Simulation summary

DFT (r2SCAN) gives LiF in P6₃/mmc, hexagonal an electronic permittivity of 1.86, a lowest optical vibration at Γ of 248 cm⁻¹, a highest vibration at Γ, with the longitudinal shift of 681 cm⁻¹ and a mean frequency of the polar vibrations of 316 cm⁻¹. Experimentally, LiF (Fm-3m) has an electronic permittivity of 1.9 (from n squared).
r2SCAN+rVV10 gives Pb₂ZrSn₄F₁₆ in C2/c, monoclinic a lowest optical vibration at Γ of 22 cm⁻¹, a highest vibration at Γ, with the longitudinal shift of 590 cm⁻¹ and a least principal static permittivity of 11.97.
phonons alone in PBEsol, at 300 K gives NaIrH₃ in Pm3̄m, cubic a mean free path of electrons at 300 K of 95.0 nm.
DFT (r2SCAN) gives epsilon-Fe₂N in P3̄1m, trigonal a volume of 10.1 Å³/atom. In the lab, it shows a volume of 9.75 Å³/atom (diffraction).
DFT (r2SCAN) predicts that CaF2-type PtGa₂ has a density of 10.63 g/cm³, an energy above competing phases of -44 meV/atom, a cohesive energy of 4.42 eV/atom and a states at Fermi level of 0.36 per eV per atom.
r2SCAN, for the best-conducting or the mean polarisation predicts that CaMgSn in Pnma, orthorhombic has a photon energy at which transitions between bands give an ε2 of 1 for the best-conducting or the mean polarisation of 0.88 eV.
DFT (r2SCAN) predicts that RuCuGa₂ in P4/mmm, tetragonal has an energy of formation of -0.23 eV/atom.
r2SCAN+rVV10 gives TlIn3I4 in Pmm2 an energy of formation of -0.57 eV/atom.
DFT-PBEsol gives YbGaAl in P3̄m1, trigonal a phonon-limited resistivity at 300 K of 17.5 μΩ cm.
DFT (r2SCAN) gives Hg₆(PF₆)Te₄F₃ in P1, triclinic a net moment of 0.00 μB/atom.
DFT (r2SCAN) predicts that Ta9Cd2C9 in I4/mmm has a volume of 12.3 Å³/atom.
r2SCAN+rVV10 gives BaHAt in P6̄m2, hexagonal a net moment of 0.00 μB/atom.